DFT-LDA predicts that MgZnCd2Te4 [Cm] (+3% biaxial strain in the (010) plane, other dimensions held) has a ΔE vs. the undeformed cell of 18.58 meV atom⁻¹ and a mean biaxial stress (tension positive) of 3.010 GPa.
MACE-MPA-0 (machine-learned potential) gives rhombohedral Ca<sub>2</sub>LaNbO<sub>6</sub> [R3] (+2% isotropic strain within the (0001) plane) an average volume per atom of 15 Å³/atom.
WC gives Ca3GaO [Pm-3m] a density of states N(E) averaged over approximately E<sub>F</sub> ± 0.2 eV of 0.733 states/eV per atom.
HSE06 hybrid DFT predicts that Ir2Ag3 [R-3m] has an elastic stiffness constant C<sub>33</sub> of 264.3 GPa, an elastic stiffness constant C<sub>44</sub> of 36.60 GPa, a Poisson's ratio ν<sub>H</sub> in the Hill approximation of 0.337, a polycrystalline longitudinal elastic wave velocity v<sub>l</sub> of 4.288 km s⁻¹, a shear sound speed (polycrystalline) of 2.124 km s⁻¹ and a Debye temperature (elastic) of 283.4 K.
HSEsol predicts that Zr2NiAl8 [P4/mmm] has an average volume per atom of 16 Å³/atom.
PET-MAD-S 1.6 (machine-learned potential) gives CuInTe2 [Pmn21] an average volume per atom of 30 Å³/atom. In the lab, CuInTe2 (I-42d) shows a volume of 29.33 Å³/atom (diffraction).
MS1 gives spinel CdAl<sub>2</sub>O<sub>4</sub> [Fd-3m] an average volume per atom of 11 Å³/atom.
r2SCAN meta-GGA gives orthorhombic TiW<sub>2</sub>C<sub>2</sub> [Immm] an average volume per atom of 12 Å³/atom.